HSE06@PBE gives neutral Si on the Ge site (Si_{Ge}) (4-fold site) in SnGe₄SiN₈ (space group #12) (28-atom simulation cell) a theoretical largest energy gap near the Fermi level of 2.404 eV and a theoretical E_LUMO − E_HOMO of 2.404 eV.
GGA-PBEsol predicts that BaGa₅ (space group #191) has a formation enthalpy of -0.31 eV atom⁻¹.
PBEsol+D3(BJ) predicts that neutral P on the S site (P_{S}) in BPS₄ (space group #23) (+2.4% biaxial (001) strain, 36-atom supercell, elemental reference states) (remark: doubtful: it includes the strain energy of another functional's geometry) has a formation energy of 2.03 eV.
PBE0@PBE predicts that a (001) slab of SrF₂ (space group #62) (3.7-Å-thick slab) has a theoretical minimum vertical band gap of 9.812 eV.
GGA-PBEsol predicts that LuZr (space group #8) has a DOS near EF (about ±0.2 eV) of 1.208 states/eV per atom.
r²SCAN predicts that the (110) surface of beta-LiAl (space group Fd-3m) (6.7 Å film) has a DOS near EF (about ±0.2 eV) of 0.239 states/eV per atom.
PBE+D3 gives the (111) surface of Al3Ag (space group Pm-3m) (4.7 Å film) an E_vac − EF of 4.24 eV.
Stillinger-Weber (force field) predicts that CdHgSSe (space group #156) has a cell volume per atom of 26.4 Å³ per atom.
GGA-PBEsol gives NbVO₅ (space group #8) a theoretical bandgap of 1.69 eV.
rSCAN predicts that a neutral As vacancy (next to 4 Al) in GaAl2As3 (space group P3m1) (24-atom cell, from the pure elements) (remark: doubtful: it includes the strain energy of another functional's geometry) has a formation energy of 4.34 eV.
vdW-DF gives TlIn3S4 (space group I-42m) a formation enthalpy of -0.49 eV atom⁻¹.
GGA-PBE gives CsInI₂ (space group #164) (remark: without LO-TO splitting) a top zone-centre optical mode of 72 cm^-1.
HSE06@PBE predicts that CdZn3O4 (space group P3m1) has a theoretical bandgap of 1.68 eV. When CdZn3O4 (alloy, P63mc) is measured, the band gap is 2.46 eV (film, near-band-edge luminescence).
GGA-PBE predicts that Co₃S₄ (space group #141) has a lattice parameter a of 6.567 Å and a c of 9.287 Å.
PET-OMat-S+D3(BJ) (machine-learned potential) predicts that Ti₂N₂ClBr (space group #160) has a compression modulus of 53 GPa.
r²SCAN+D3(BJ) gives Te substituting for I (Te_{I}) in paraelectric SbSI (1 of 8 replaced) a total spin moment per cell of 0.999 μ_B and a largest atomic spin magnetic moment of 0.430 μ_B.